Simulation summary

Compound & Space group & Theory & Remark & Result & experiment \\
\hline
Mn3Al2Si3O12 & Ia-3d & r2SCAN meta-GGA & in its own antiferromagnetic order & magnetic moment 0.00 μB/atom & - \\
millerite (NiS) & R3m & r2SCAN meta-GGA & - & lattice constant a 9.580 Å; lattice constant c 3.160 Å & a = 9.59, c = 3.14 Å (millerite type, low-temperature phase) \\
CeMoO₄Cl & Pc & PBE+D3 & in its own antiferromagnetic order & magnetic moment 0.00 μB/atom & - \\
olivine-type Cd₂GeO₄ & Pnma & DFT (PBE) & - & formation energy -1.36 eV/atom & - \\
lithium nitride LiN₃ & C2/m & rev-vdW-DF2 & - & isotropic shear modulus 14.8 GPa; isotropic Young's modulus 39.4 GPa; isotropic Poisson's ratio 0.326; elastic constant C11 69.9 GPa; elastic constant C12 19.9 GPa; elastic constant C13 14.4 GPa & - \\
intermetallic GdIr₂ & Fd3̄m & AM05 & - & magnetic moment 2.34 μB/atom & saturation moment per atom 2.3 μB (MgCu2 type, 0 K) \\
PbAlO(BO3) & Pnma & BLYP & - & elastic constant C33 115 GPa; elastic constant C44 66.6 GPa; elastic constant C66 46.9 GPa & - \\
strontium gallium sulfide SrGa₂S₄ & Fddd & r2SCAN meta-GGA & of the electrons alone, at long wavelengths & refractive index 2.20; birefringence 0.218 & - \\
dysprosium copper germanide DyCuGe & P6₃mc & PBE+D3 & - & volume 18.2 Å³/atom & - \\
layered Cs₃Sb₂I₉ & - & r²SCAN+D3 & - & lattice constant a 8.436 Å; lattice constant c 10.409 Å & a = 8.42, c = 10.386 Å \\
B11 TiAu & P4/nmm & HSE06 hybrid DFT & - & volume 16.7 Å³/atom & TiAu (Pm-3m): volume 17.23 Å³/atom (diffraction) \\
MnPSe3 & R-3 & PBE+U & - & calculated least direct gap 1.89 eV & band gap 2.29 eV (295 K, optical transmission) \\